zinc-blende ZnS [F-43m] by QSGW → computed lowest direct band-gap energy E_dir 4.153 eV [lab value: band gap = 3.6 eV (sphalerite, at Γ)]
BaO2 [Cmcm] by HSE06 (remark: doubtful: it relaxed to a cell whose proportions differ from the given one's by over 8%) → computed lowest direct band-gap energy E_dir 4.351 eV
ordered ZnS0.8Te0.2 [I-4] by HSE06 → computed lowest direct band-gap energy E_dir 2.958 eV
WO2Cl2 [Pmc21], -2% (100) biaxial strain by GLLB-SC → computed lowest direct band-gap energy E_dir 3.292 eV [lab value: unstrained WO2Cl2 (Cc): band gap = 2.8 eV (UV-vis diffuse reflectance)]